| formula | space group | case | expt. | functional | remark | result |
|---|---|---|---|---|---|---|
| RbScO2 | P6_3/mmc | - | volume 14.63 Å³/atom (diffraction) | r2SCAN | - | volume 15 Å³ per atom |
| CdBeTe2 | Pna21 | - | - | r²SCAN+rVV10 | - | volume 28 Å³ per atom |
| Sr8Bi5I | I-4 | neutral vacancy on the strontium sublattice | - | r2SCAN | - | change of the net moment by a vacancy 0.78 μB |
| NaCa4Ti4TaSi5O25 | P1 | neutral vacancy on the oxygen sublattice, O-rich | - | r²SCAN+U | - | formation energy 5.7 eV |
| ordered Hf0.75Zr2.25O | R32 | (11-26) slab | - | the study of adsorption in HSE06+D4 (starting from r²SCAN's structures) | - | adsorption energy of H by HSE06+D4 -1.53 eV |
| Ge15RuTe8Se8 | P1 | - | - | r2SCAN | - | formation energy -0.1 eV per atom |
| Li3As | P6_3/mmc | - | density 2.42 g/cm³ (hexagonal, calculated density) | PBEsol | - | density 2.54 g/cm³; energy above competing phases -91 meV/atom |
| NaZrNi | Cmcm | - | - | r2SCAN | - | bulk modulus 29 GPa |
| SrMg9Ga3 | C2/m | - | - | r2SCAN | - | volume 22 Å³ per atom |
| MnPd2 | Pnma | - | ordered moment 4 μB (orthorhombic, powder, for Mn, sample with 32 at% Mn, neutron diffraction) | r2SCAN | - | largest atomic moment 4.16 μB; magnetisation 0.00 T; size of the spin polarisation at Fermi level 0.00 %; lead of parallel spins over the best other order -87 meV per magnetic atom |
| Cu2GaTe3 | Cc | - | - | r2SCAN | - | density 6.07 g/cm³; energy above competing phases -3 meV/atom; cohesive energy 3.17 eV/atom; states at Fermi level 0.41 per eV per atom |
| Dy2ScNbO7 | Imma | - | - | a search for surface states (r²SCAN) | the crystal distorts in a learned potential; 4f levels left out | calculated reach of empty surface states into the gap 0.00 eV; calculated reach of filled surface states into the gap 0.11 eV; calculated part of the gap that surface states fill 0.11 eV |